Formula  Space group  Method  Remark  ΔHf [eV per atom]  experiment
PSr₂  I4₁/amd  GGA-PBEsol  -  -0.8  -
Mg₃Pt₂Sc₃  P6̄2m  r2SCAN+rVV10  -  -0.7  -
GaLiMgO₃  Imm2  GGA-PBEsol  -  -2.3  -
Cu₃Ni₃Sn₂  Fmmm  HSE06  -  -0.1  -
S₇SeSnW₃  P3m1  LDA  -  -0.7  -
Al₂IrPt  Cmmm  r²SCAN  -  -1.0  -
LiMgN₃O₆  R3m  SevenNet-0 (machine-learned potential)  -  -0.9  -
In3Cr2NiO6  C2/m  GGA-PBEsol  not the ground state  -1.3  -
SO2  Aea2  r2SCAN+rVV10  -  -1.2  -
Hg₃PbTe₄  P4̄3m  r²SCAN  -  -0.2  -
Bi₂BrSe₄Tm  P4/mmm  r²SCAN  -  -0.8  -
Zr3VIn2C2  P3m1  TM  -  -0.7  -
B₂Ga₂Nb₃Ta  Cm  r²SCAN  -  -0.5  -
MoWZr  I4mm  RPA@r2SCAN  -  0.0  -
Pt3S2Se4  P-3m1  r²SCAN  doubtful: it includes the strain energy of another functional's geometry  -0.4  -
BaO₆V₂  C222  vdW-DF2  doubtful: it includes the strain energy of another functional's geometry  -3.0  formation enthalpy -2280 kJ/mol (298 K, thermochemical tables)
Hg2SnSiAs4  I-4  PET-OMAD-S (machine-learned potential)  -  0.0  -
CdPRb  P4/nmm  PET-OMat-S+D3(BJ) (machine-learned potential)  -  -0.3  -
Ca₂HfSb₄Zr  P2/m  vdW-DF2  -  -0.8  -
KRuSe₂  R3m  SCAN  doubtful: it includes the strain energy of another functional's geometry  -0.6  -
AlAsB₃Sb₃  Pm  LDA  doubtful: it includes the strain energy of another functional's geometry  0.3  -
Al₂CoCu  Fm3̄m  GGA-PBEsol  -  -0.4  -
Co₂Cu₂Ti  I4/mmm  r²SCAN  -  0.0  -
BaPtF6  R-3m  revTPSS  doubtful: it includes the strain energy of another functional's geometry  -2.4  -